Q: What does SevenNet-0 (machine-learned potential) give for the manganese silver zinc nitride Mn6AgZnN2 [#123] (under uniaxial strain of +1% in the [110] direction)?
A: The atomic volume is 12.1 Å³ per atom.

Task: estimate the SevenNet-0 (machine-learned potential) result for ScCdInO4 [R3m].
Answer: atomic volume 14.2 Å³ per atom

Q: What does r²SCAN give for the magnesium cadmium silicide MgCdSi [#119]?
A: The DOS near EF (about ±0.2 eV) is 0.448 states/eV per atom and the average electron speed at the Fermi level is 7.044 10⁵ m/s.

Q: What does LDA give for GeSb2Te4 [#119]?
A: The atomic volume is 30.5 Å³ per atom.

Task: estimate the LDA result for the sodium bismuth sulfide NaBiS2 [#123].
Answer: atomic volume 22.0 Å³ per atom

Task: estimate the PBE result for the tungsten molybdenum oxide WMoO6 [#11].
Answer: E_f -2.06 eV per atom

Q: What does PBE give for GeO6Si2 [#5] (remark: doubtful)?
A: The reciprocal of the direction-averaged inverse hole effective mass is 3.423 m₀.

Q: What does PBE+D3(BJ) give for SSeZr [#11]?
A: The avg. NN distance at the Zr site (6 neighbors) is 2.622 Å.

Q: What does PW91 give for CeNi2Ga2 [I4/mmm]?
A: The DOS near EF (about ±0.2 eV) is 1.793 states/eV per atom and the spin polarization P close to the Fermi level is 26.24 %.

Q: What does r²SCAN give for the sodium cadmium cobalt fluoride NaCdCoF6 [#150]?
A: The largest atomic spin magnetic moment is 3.230 Bohr magnetons.

Task: estimate the PET-MAD-S 1.6+D3(BJ) (machine-learned potential) result for AlBiSe2Te [#160].
Answer: stiffness matrix element C11 47.86 GPa, stiffness matrix element C12 67.19 GPa, stiffness matrix element C13 17.28 GPa, stiffness matrix element C33 30.18 GPa and stiffness matrix element C44 5.63 GPa

Task: estimate the PBEsol result for Ag6GeCrS8 [Pm] (+1% biaxial strain in the (010) plane).
Answer: unit cell dimension a 6.618 Å, b lattice parameter 7.562 Å, lattice parameter c 6.788 Å, crystal density 5.027 g/cm^3, average nearest-neighbor distance ⟨dNN⟩ 2.280 Å and minimum first-shell distance around S 2.085 Å

Task: estimate the GFN1-xTB (tight binding) result for Al2AsP [#160] (-2.4% (0001) biaxial strain).
Answer: atomic volume 20.7 Å³ per atom

Q: What does PBE give for Ag3I2Br [P-6m2] (remark: doubtful)?
A: The mean clamped-ion dielectric constant is 6.984.

Q: What does HSE06@PBE give for O4PbSe [#15]?
A: The theoretical lowest direct band-gap energy E_dir is 4.753 eV.
Experiment gives O4PbSe (P21/c) a band gap of 4.3 eV (powder, diffuse reflectance).

Q: What does PBEsol give for Bi2RuFeO6 [R3] (-2.4% biaxial strain in the (0001) plane)?
A: The atomic volume is 12.1 Å³ per atom.